Computed values

tetragonal Ta3Ru (P4/mmm) was studied in MACE-MPA-0 (machine-learned potential), where its atomic volume equals 17.1 Å^3/atom. Within r²SCAN, hexagonal YOs3B2 (P6/mmm) is found to have an atomic volume of 13.3 Å^3/atom. Within vdW-DF, trigonal Sc3TeS2 (P-3m1) (biaxial ε∥ = -2.25%, (0001) plane) is found to have a DOS within ~0.4 eV of EF of 0.579 states/eV per atom. FeCo4Ni2 (R3m) (-1.5% biaxial strain in the (0001) plane) was studied in GGA-PBEsol, where its magnetic moment per atom equals 1.41 μB/atom. tetragonal titanium digermanide (TiGe2) (I4/mmm) was studied in r²SCAN, where its formation energy from the elements equals -0.21 eV/atom. Within HSE, rhombohedral Cd3MnTe4 (R3m) (AFM, alternating (10-10) planes) is found to have a theoretical band gap of 1.82 eV. In experiments on unstrained NaCoO2 (R-3m), the highest zone-centre phonon is 586 cm⁻¹ (powder, Raman scattering). O3-NaCoO2 (R-3m) (+1% uniaxial strain along [1-100], other dimensions held) was studied in GGA-PBEsol (remark: without LO-TO splitting), where its highest Γ-point phonon frequency equals 571 cm⁻¹. Within HSE, orthorhombic SrAgO2 (Cmmm) is found to have a DOS within ~0.2 eV of EF of 0.069 states/eV per atom. trigonal YInPbCl6 (P312) was studied in r²SCAN (remark: doubtful), where its electron effective mass m* equals 1.13 mₑ. Within vdW-DF2, monoclinic PbGe3SSe3 (Cm) (uniaxial strain ∥ [010]: -2.25%) is found to have a theoretical lowest direct bandgap of 1.008 eV. Within r²SCAN, hexagonal CsNaPdSi2 (P-6m2) is found to have an atomic volume of 37.0 Å^3/atom. Within r²SCAN, Na3NbO8 (I-42m) is found to have a minimum optical phonon frequency ω_min at the Γ point (imaginary modes negative) of -62.33 cm⁻¹, a ⟨ε∞⟩ of 2.754 and a static refractive index n(0) averaged over directions of 1.660. monoclinic Ti4ReSe8 (C2/m) was studied in SOGGA, where its DOS within ~0.4 eV of EF equals 0.621 states/eV per atom. Within DFT-LDA, tetragonal Zr5Cu3 (P4/mmm) is found to have a DOS within ~0.2 eV of EF of 0.809 states/eV per atom. orthorhombic Ta5Pb (Cmmm) was studied in r²SCAN, where its atomic volume equals 18.8 Å^3/atom. Within r²SCAN, hexagonal Y3CuAg2Al3 (P-62m) is found to have a unit-cell parameter a of 7.242 Å, a cell parameter along the c axis of 4.066 Å, a mass density of 5.638 g/cm^3 and an average distance from each atom to its closest neighbor of 2.772 Å. Within MACE-MPA-0 (machine-learned potential), V2Co4PtGeSi4 (I4mm) (remark: without LO-TO splitting) is found to have a highest Γ-point phonon frequency of 409 cm⁻¹. Within HSE, rhombohedral In3Ga3PAs5 (R3) (uniaxial strain ∥ [0001]: -1%) is found to have a theoretical lowest direct bandgap of 0.548 eV. CuAuSn (R-3m) was studied in WC, where its theoretical band gap equals 0.00 eV. As measured, HfTiO4 (orthorhombic, Pbcn) has an optical gap of 3.42 eV (film, annealed, indirect allowed transition, XPS Hf:Ti 0.38:0.62, optical absorption). orthorhombic hafnium titanate (HfTiO4) (Cmmm) (keeping the HfGeO4 lattice) was studied in HSE, where its theoretical band gap equals 3.92 eV. Within DFT-LDA, CrAu3 (Pm-3m) (-2% biaxial strain in the (001) plane) (remark: doubtful) is found to have an E_MCA (positive: easy axis, negative: easy plane) of 0.107 meV per atom, a magnetocrystalline anisotropy energy per unit volume (positive values favor an easy axis) of 1.077 MJ/m³ and an energy relative to the unstrained structure of 4.307 meV per atom. Na2GeN2 (C2/m) was studied in DFT-LDA (remark: doubtful: it includes the strain energy of another functional's geometry), where its formation energy from the elements equals 0.05 eV/atom. monoclinic Al2TaNbO8 (Cm) (biaxial ε∥ = -3%, (100) plane) was studied in GGA-PBEsol, where its theoretical lowest direct bandgap equals 3.892 eV. trigonal silver aluminum disulfide (AgAlS2) (P3m1) (uniaxial strain ∥ [11-20]: -0.5%) was studied in HSE, where its average Poisson strain equals 0.129 %. Within MACE-MPA-0 (machine-learned potential), tetragonal KAu2P (I-42d) (biaxial ε∥ = -1.5%, (001) plane) (remark: doubtful) is found to have an energy relative to the unstrained structure of 0.608 meV per atom and a mean in-plane stress σ∥ (positive = tensile) of -0.211 GPa. Within r²SCAN, hexagonal Ti4GaC3 (P63/mmc) is found to have an atomic volume of 11.9 Å^3/atom. Within HSE, BaMoV2O8 (P-3m1) is found to have a max. atomic spin moment ms of 0.953 Bohr magnetons. monoclinic C2H8N2 (P21/c) (external pressure of 2 GPa) was studied in DFT-LDA, where its theoretical lowest direct bandgap equals 4.224 eV. orthorhombic Rb2PtBrCl2I (Amm2) was studied in HSE, where its atomic volume equals 37.3 Å^3/atom. Within SevenNet-0+D3(BJ) (machine-learned potential), Ba2In2O5 (Ima2) (+1% uniaxial strain along [010]) is found to have an energy relative to the unstrained structure of 0.476 meV per atom and a longitudinal stress in uniaxial tension (+) or compression (−) of 0.869 GPa. tetragonal Zr2GeP3 (P-4m2) was studied in PET-MAD-S 1.6 (machine-learned potential), where its incompressibility equals 113 GPa. tetragonal LaZnGa2Al4 (P4/mmm) was studied in MACE-MPA-0 (machine-learned potential), where its minimum optical phonon frequency ω_min at the Γ point (imaginary modes negative) equals 35.15 cm⁻¹.